First-principles data

We ran GGA-PBEsol on LaCeCu₂Sn₂ intermetallic (P3̄m1) ((1,1) superlattice) and found that its largest local magnetic moment (spin contribution) is 0.621 Bohr magnetons.
We ran GGA-PBE on wurtzite gallium(III) phosphide and found that its calculated density is 4.012 g/cm³, its average nearest-neighbor distance is 2.381 Å, its unit cell dimension a is 3.880 Å, its lattice constant c is 6.393 Å and its average distance between Ga and its 4 nearest neighbours is 2.383 Å. Measurements on GaP (P63mc) find a = 3.842, c = 6.335 Å (nanostructure, synchrotron X-ray diffraction). Measurements on GaP (cubic -43m, F-43m) find a density of 4.13 g/cm³.